Computed values

compound; space group; system; lab value; method; remark; result
Ir3S8; R-3; -; -; r²SCAN; -; calculated E_gap 0.00 eV
LiGaSeS; I212121; -; -; HISS+SOC; -; cell volume per atom 21.3 A^3/atom
HgZn5S4Te2; R3; +3% shear strain between [11-20] and [0001]; -; PBEsol; -; wavenumber of the lowest-lying optical phonon at the Brillouin zone centre (negative if imaginary) 40.32 cm^-1
In3Y2SbTe6; Cm; -; -; HSE06; -; "hole effective mass (harmonic mean over directions) 0.280 m_0; enthalpy of mixing ΔH_mix from the R3m end members InYTe2 and InSbTe2 2.454 meV atom⁻¹"
Y2O3; P63/mmc; -; Y2O3 (Ia-3): volume 15.07 Å³/atom (298 K, diffraction); PBEsol; -; cell volume per atom 14.9 A^3/atom
ordered Sr0.5Ca0.5PtGe3; Amm2; -; -; PBEsol; -; "mass density 7.952 g/cm³; ⟨dNN⟩ 2.624 angstrom; cell parameter a 6.278 angstrom; unit cell dimension b 6.328 angstrom; lattice constant c 10.03 angstrom; average nearest-neighbor distance at the 17-coordinate Ca site 3.378 angstrom"
CoPtBr6; R-3; -; -; r²SCAN; doubtful; conduction-band effective mass 0.77 m_0
AuInTe2; P1; +1.6% isotropic strain within the (001) plane; AuInTe2 (chalcopyrite, I-42d): refractive index 3.3 (film, at 650 nm); r²SCAN; doubtful; "relative permittivity εr (electronic contribution, averaged over directions) 9.663; static refractive index n(0) averaged over directions 3.109"
Hf5Au; P4/mmm; -; -; HSE06; -; wavenumber of the lowest-lying optical phonon at the Brillouin zone centre (negative if imaginary) 60.14 cm^-1
Bi4Sb2S3; P-3m1; +1.5% isotropic strain within the (0001) plane; -; rVV10; -; wavenumber of the lowest-lying optical phonon at the Brillouin zone centre (negative if imaginary) -67.87 cm^-1
KNaCdTe2; I-4m2; -; -; WC; -; conduction-band effective mass 0.14 m_0
RuCuGa2; P4/mmm; with the lattice vectors of RuIrGa2; -; MS1; doubtful; Fermi velocity averaged over the Fermi surface 5.977 10⁵ m/s